{"formula": "Zn2SnGeO6", "sg": "R3", "case": "-1.2% biaxial strain in the (0001) plane", "xc": "LDA", "atomic volume [Å3/atom]": 10.1}
{"formula": "BiSbSeTe2", "sg": "Imm2", "case": "+2.25% uniaxial strain along [100]", "xc": "PBE", "atomic volume [Å3/atom]": 31.4}
{"formula": "antifluorite Mg2Sn", "sg": "Fm-3m", "xc": "PBEsol", "atomic volume [Å3/atom]": 25.5, "experiment": "volume = 25.80 Å³/atom (diffraction)"}
{"formula": "ordered In0.5Ga0.5N", "sg": "P3m1, No. 156", "xc": "LDA", "atomic volume [Å3/atom]": 13.1}